DFT results

## tetragonal La2SrIn (space group P4/mmm)
HSE06 results
mean Fermi velocity ⟨vF⟩: 2.104 10⁵ m/s

## TaIr5 (space group Cmmm)
mBEEF results
volume per atom: 14 Å^3/atom

## tetragonal cadmium gallate (CdGa2O4) (space group P-42m), (001) in-plane biaxial strain of +1.2%
SevenNet-0 (machine-learned potential) results
volume per atom: 15 Å^3/atom

## tetragonal MgAg2Sn (space group P4/mmm)
PBEsol+SOC results
D(E) averaged from about 0.2 eV below to about 0.2 eV above EF: 0.313 states/eV per atom

## tetragonal RhPt4Al5 (space group P4/mmm), keeping the RhNi4Al5 lattice
LAK results
D(E) averaged from about 0.2 eV below to about 0.2 eV above EF: 0.359 states/eV per atom

## rhombohedral Mg2Al3InSe8 (space group R-3m)
r2SCAN+D3(BJ) results
remark: doubtful: it includes the strain energy of another functional's geometry
formation enthalpy: -1.1 eV atom⁻¹

## rhombohedral Lu2Ru3Pt (space group R-3m), keeping the La2Ru3Pt lattice
SevenNet-0 (machine-learned potential) results
remark: without LO-TO splitting
highest optical phonon frequency at Γ: 220 1/cm

## monoclinic BaY2O3 (space group C2/m)
PBEsol results
shear sound speed (polycrystalline): 3.441 km s⁻¹
Debye temperature (elastic): 456.3 K

## tetragonal YZnGa3 (space group I4mm)
PBEsol results
density: 6.672 g/cm³
mean nearest-neighbor separation: 2.567 Å
a: 4.157 Å
c-axis length: 10.47 Å
average distance from the Y site to its 16 nearest neighbors: 3.254 Å

## rhombohedral ZnSnSe3 (space group R-3)
r2SCAN results
remark: doubtful
mean electronic dielectric constant ε∞: 8.355
long-wavelength index of refraction (isotropic average): 2.890

## tetragonal TaMoRu4Pt2 (space group I4/mmm)
HSE06 results
volume per atom: 14 Å^3/atom

## monoclinic VNb4 (space group C2/m)
r2SCAN+SOC results
volume per atom: 17 Å^3/atom

## trigonal TiIrAl3 (space group P3m1)
HSE06 results
D(E) averaged from about 0.2 eV below to about 0.2 eV above EF: 0.426 states/eV per atom
Voigt–Reuss–Hill shear modulus: 69.03 GPa
isotropic Young's modulus in the Voigt–Reuss–Hill (VRH) scheme: 178.2 GPa
C11: 246.8 GPa
C12: 119.5 GPa
C13: 69.28 GPa

## rhombohedral yttrium oxide (Y2O3) (space group R-3c)
r2SCAN results
volume per atom: 15 Å^3/atom
lab value: Y2O3 (Ia-3): volume = 14.90 Å³/atom (295 K, diffraction)

## tetragonal hafnium titanate (HfTiO4) (space group I41/amd)
r2SCAN results
density: 6.662 g/cm³
mean nearest-neighbor separation: 1.848 Å
a: 6.735 Å
c-axis length: 6.382 Å
average distance from the Ti site to its 4 nearest neighbors: 1.801 Å
lab value: HfTiO4 (Pbcn): density = 7.21 g/cm³

## stannite CuMn2InSe4, (001) in-plane biaxial strain of -2.25%
B3LYP results
computed minimum direct band gap: 2.101 eV
maximum atom-resolved spin moment: 4.457 μB
strain energy Es: 4.663 meV/atom
mean biaxial stress (tension positive): -1.287 GPa

## orthorhombic magnesium hafnate (MgHfO3) (space group Cmcm)
MACE-MPA-0 (machine-learned potential) results
formation enthalpy: -3.2 eV atom⁻¹

## W3MoS7O (space group Pm)
HSE06+D3(BJ) results
computed bandgap energy: 1.2 eV

## orthorhombic WIn2BiO8 (space group Cmmm)
PBEsol results
remark: without LO-TO splitting
highest optical phonon frequency at Γ: 801 1/cm

## tetragonal lithium thioantimonate (Li3SbS4) (space group I-42m)
r2SCAN+D4 results
formation enthalpy: -1.0 eV atom⁻¹

## monoclinic ZrPtSSe3 (space group Pm)
rev-vdW-DF2+SOC results
computed bandgap energy: 0.1 eV

## monoclinic Y2ScAlO6 (space group C2/m)
HSE06 results
density: 5.111 g/cm³
mean nearest-neighbor separation: 1.983 Å
a: 9.324 Å
unit-cell edge length b: 5.382 Å
c-axis length: 5.374 Å
angle β between the conventional lattice vectors a and c: 123.6 deg

## orthorhombic TiHfMoC3 (space group Imm2)
r2SCAN+SOC results
D(E) averaged from about 0.2 eV below to about 0.2 eV above EF: 0.316 states/eV per atom

## Mg2AsP7 (space group P1), +2% biaxial strain in the (001) plane, other dimensions held
PBEsol results
lowest zone-center optical phonon frequency (negative if imaginary): 101.5 1/cm

## Sr2Ca2Bi2S (space group I4/mmm)
AM05 results
remark: doubtful
conduction-band effective mass: 0.07 m_e

## hexagonal WAlB4 (space group P6/mmm)
HSE06 results
lowest zone-center optical phonon frequency (negative if imaginary): 115.3 1/cm

## Pb3Ga3Ge2SbO14 (space group P321)
r2SCAN results
directionally averaged hole effective mass (harmonic mean): 1.683 m_e

## cubic ZrIrAuAl (space group F-43m)
HSE12s results
lowest zone-center optical phonon frequency (negative if imaginary): -32.09 1/cm

## ceria (CeO2) (space group Fm-3m), +2.4% uniaxial deformation along [110]
Hartree-Fock results
computed bandgap energy: 13.9 eV
lab value: unstrained CeO2 (Fm-3m): band gap = 3.2 eV (bulk)

## tetragonal SrZn2AlSi (space group I4mm)
WC results
remark: doubtful: it includes the strain energy of another functional's geometry
formation enthalpy: -0.3 eV atom⁻¹

## monoclinic GaAl3As3Sb (space group Cm), -1.5% biaxial (100) strain at constant perpendicular cell length
r2SCAN results
lowest zone-center optical phonon frequency (negative if imaginary): 58.95 1/cm

## tetragonal CaIrRuSi2 (space group I-4m2)
HSE06 results
D(E) averaged from about 0.2 eV below to about 0.2 eV above EF: 0.354 states/eV per atom
Voigt–Reuss–Hill shear modulus: 90.40 GPa
isotropic Young's modulus in the Voigt–Reuss–Hill (VRH) scheme: 222.9 GPa
C11: 300.3 GPa
C12: 96.18 GPa
C13: 73.70 GPa